Simulation summary

Calculations on LaCeIr₂Ga₆ [Amm2, #38] with r2SCAN yield an average DOS within approximately ±0.4 eV of the Fermi level of 1.062 states/eV per atom and an E_mix (ref. LaIrGa₃ and CeIrGa₃, both I4mm) of 5.479 meV per atom. With PBEsol, we obtain for ZnAlAsSe [R3m] a Debye temperature derived from elastic moduli of 322.9 K. Calculations on AgGaSnO₄ [I-4, #82] with SevenNet-0 (machine-learned potential) yield a bulk modulus K of 54 GPa. Calculations on CdZn3Se2Te2 [Cm] with PET-OMAD-S (machine-learned potential) yield a frequency of the lowest Γ-point optical mode (negative values denote imaginary frequencies) of 36.31 cm-1. With PBEsol, we obtain for Sn₅PbS₂Se₂Te₂ [Amm2, #38] (remark: doubtful: the gap is so narrow that the bands may be inverted) an average electron effective mass of 0.16 m₀. With r2SCAN, we obtain for MgInZr8Cu2 [I4/mmm] a volume per atom of 21.0 A^3/atom. With PET-OMat-S (machine-learned potential), we obtain for Ni₃AuSn₂ [P-3m1, #164] a C44 of 25.55 GPa, a polycrystalline Poisson's ratio ν (Hill average) of 0.383, a polycrystalline longitudinal elastic wave velocity v_l of 3.988 km s⁻¹, a polycrystalline shear wave velocity of 1.734 km s⁻¹ and a Debye temperature derived from elastic moduli of 235.3 K. With PBEsol+SOC, we obtain for MoVS2Se2 [P3m1] (at 4 GPa) a net spin moment of 0.11 μ_B/atom. With PBEsol, we obtain for ordered Zn₀.₇₅Hg₀.₂₅S₀.₇₅Se₀.₂₅ [Amm2, #38] a harmonic mean of the directional hole effective masses of 0.242 m₀, a G_VRH of 26.68 GPa, a VRH-averaged elastic modulus E of 71.02 GPa, a Γ-point frequency of the computational cell's topmost phonon branch of 321.2 cm-1, a polycrystalline Poisson's ratio ν (Hill average) of 0.331 and a polycrystalline longitudinal elastic wave velocity v_l of 4.364 km s⁻¹. Calculations on TiAu₅ [Cmmm, #65] (at 5 GPa) with PBEsol yield an average DOS within approximately ±0.2 eV of the Fermi level of 0.738 states/eV per atom, an electron spin polarization in an energy window around E_F of 26.27 % and a highest spin magnetic moment among all atomic sites of 0.430 μB. Calculations on Sc₂O₃ [P6₃/mmc, #194] with LDA (remark: without LO-TO splitting) yield a highest optical phonon frequency at Γ of 685 cm-1. In experiments on Sc2O3 (Ia-3), the highest zone-centre phonon is 669 cm⁻¹ (powder, Raman). Calculations on CO₂ [R-3m, #166] with LDA yield a volume per atom of 12.4 A^3/atom. When CO2 (Pa-3) is measured, the volume is 14.82 Å³/atom (150 K, diffraction). With PET-OMAD-S (machine-learned potential), we obtain for CaMgGe [Pnma, #62] a G_VRH of 37.44 GPa, a VRH-averaged elastic modulus E of 88.72 GPa, a polycrystalline Poisson's ratio ν (Hill average) of 0.185, a polycrystalline longitudinal elastic wave velocity v_l of 5.379 km s⁻¹, a polycrystalline shear wave velocity of 3.345 km s⁻¹ and a Debye temperature derived from elastic moduli of 387.9 K. Calculations on VCrNi8 [P4/m] (+1.2% biaxial strain in the (001) plane) with PBEsol yield a frequency of the lowest Γ-point optical mode (negative values denote imaginary frequencies) of 156.2 cm-1. With PBEsol, we obtain for HfS2 [P21/c] (remark: doubtful) a static relative permittivity of 22.3. In experiments on HfS2 (P-3m1), the static permittivity is 23.1 (in the basal plane, infrared reflectivity). With LDA, we obtain for SnTeSe [P1] a formation energy per atom of -0.20 eV/atom. Calculations on Ga₅N₄As [Imm2, #44] with HSE06 yield a calculated E_gap of 0.00 eV. Calculations on Sc₃GeS₂ [P-3m1, #164] with PBEsol yield a volume per atom of 18.1 A^3/atom. Calculations on Ca₆SnSe₂S₆ [Fm-3m, #225] with mBEEF yield a harmonic mean of the directional hole effective masses of 0.649 m₀. With mBEEF, we obtain for Pt₂AsTe [P-6m2, #187] a formation energy per atom of -0.31 eV/atom. With PET-OMat-S (machine-learned potential), we obtain for HfAuCu4 [F-43m] (at 4 GPa) (remark: without LO-TO splitting) a highest optical phonon frequency at Γ of 352 cm-1. Calculations on NbNi₂Si₂ [Fmmm, #69] with r2SCAN yield an average DOS within approximately ±0.4 eV of the Fermi level of 0.542 states/eV per atom. Calculations on CaMnCl6 [C2] with r2SCAN+rVV10 yield a highest spin magnetic moment among all atomic sites of 2.993 μB. Calculations on ordered Sn₀.₁Ge₀.₃Si₀.₆ [R3m, #160] with AM05 (remark: doubtful: it includes the strain energy of another functional's geometry) yield a formation energy per atom of 0.07 eV/atom.